Calculated properties

Within r²SCAN+D4, LaZnGeI (P-3m1) is found to have a calculated band gap of 0.74 eV. ordered Ge<sub>0.5</sub>Si<sub>0.5</sub>As (P6<sub>3</sub>/mmc) was studied in HSE06, where its calculated band gap equals 0.50 eV. Within HSE06, CsAlSiS<sub>4</sub> (C2) is found to have a calculated band gap of 4.62 eV. Within PBEsol, the iridium palladium platinum phosphide IrPd<sub>3</sub>Pt<sub>4</sub>P (Cmcm) is found to have a calculated band gap of 0.00 eV. the iron platinum germanide Fe<sub>2</sub>PtGe (F-43m) was studied in r²SCAN, where its calculated band gap equals 0.00 eV. Measurements on Na2BaSnS4 (I-42d) find a band gap of 3.27 eV (tetragonal, single crystal). the sodium barium tin sulfide Na<sub>2</sub>BaSnS<sub>4</sub> (I-42d) was studied in HSE06, where its calculated band gap equals 2.87 eV. Sr6Si2NH (P4/m) was studied in HSE06, where its calculated band gap equals 0.78 eV. the sodium mercury sulfide Na<sub>2</sub>HgS<sub>2</sub> (P2<sub>1</sub>/c) was studied in HSE06, where its calculated band gap equals 3.07 eV. α-manganese sulfide was studied in HSE06, where its calculated band gap equals 2.82 eV. MoReBC (P3m1) was studied in r²SCAN, where its calculated band gap equals 0.00 eV. When CuSbSe2 (phase not stated) is measured, the band gap is 1.1 eV (approximate). CuSbSe<sub>2</sub> (copper antimony diselenide) (P3m1) was studied in r²SCAN, where its calculated band gap equals 0.40 eV. Within r²SCAN+rVV10, the sodium lead phosphide NaPbP (P6<sub>3</sub>mc) is found to have a calculated band gap of 0.51 eV. Within r²SCAN+rVV10, Na<sub>2</sub>RuONBr<sub>5</sub> (Pmn2<sub>1</sub>) is found to have a calculated band gap of 2.01 eV. the scandium platinum phosphide ScPtP (P-6m2) was studied in r²SCAN, where its calculated band gap equals 0.00 eV. Within HSE06, tetragonal barium tungstate is found to have a calculated band gap of 6.42 eV. KC<sub>2</sub>N<sub>3</sub> (potassium dicyanamide) (P2/c) was studied in HSE06+D3, where its calculated band gap equals 4.19 eV. CaAlSiH (P3m1) was studied in r²SCAN+rVV10, where its calculated band gap equals 0.61 eV. Within HSE06, ZnBe2N2 (I4/mmm) is found to have a calculated band gap of 3.02 eV. Within DD-r²SCANH with spin-orbit coupling, RbLiIBr (Cmcm) is found to have a calculated band gap of 6.39 eV. Measurements on NaSbS2 (C2/c) find an optical gap of 1.73 eV (at room temperature, by diffuse reflectance, on a powder). Within HSE06, NaSbS<sub>2</sub> (sodium antimony disulfide) (R-3m) is found to have a calculated band gap of 1.53 eV. the thallium iron sulfide TlFeS<sub>2</sub> (C2/m) was studied in HSE06, where its calculated band gap equals 2.30 eV. NiAs-type nickel(II) telluride (P6<sub>3</sub>/mmc) was studied in r²SCAN+rVV10, where its calculated band gap equals 0.00 eV. Li<sub>2</sub>MgSiO<sub>4</sub> (lithium magnesium orthosilicate) (I-4) was studied in HSE06, where its calculated band gap equals 6.81 eV. Within HSE06, Pb<sub>3</sub>O<sub>2</sub>(SeO<sub>4</sub>) (P2<sub>1</sub>/m) is found to have a calculated band gap of 3.41 eV. Within HSE06, PtI2 (Pnma) is found to have a calculated band gap of 1.72 eV. Within r²SCAN, the strontium copper hydride SrCuH (R-3m) is found to have a calculated band gap of 0.00 eV. As measured, CsI (Pm-3m) has a band gap of 6.4 eV (host lattice of activated phosphor). CsI (cesium iodide) (Fm-3m) was studied in DD-r²SCANH with spin-orbit coupling, where its calculated band gap equals 6.27 eV. Within HSE06, the magnesium zinc tin oxide MgZnSn<sub>2</sub>O<sub>6</sub> (R3) is found to have a calculated band gap of 3.65 eV. K<sub>4</sub>TeO<sub>5</sub> (I4) was studied in DD-r²SCANH with spin-orbit coupling, where its calculated band gap equals 5.63 eV. MgB12C2 (Imma) was studied in GW (G0W0@r²SCAN), where its calculated band gap equals 3.18 eV. the sodium aluminum selenide NaAlSe<sub>2</sub> (Pna2<sub>1</sub>) was studied in DD-r²SCANH with spin-orbit coupling, where its calculated band gap equals 4.66 eV. Within HSE06, tetragonal double perovskite strontium zinc tungstate is found to have a calculated band gap of 4.60 eV.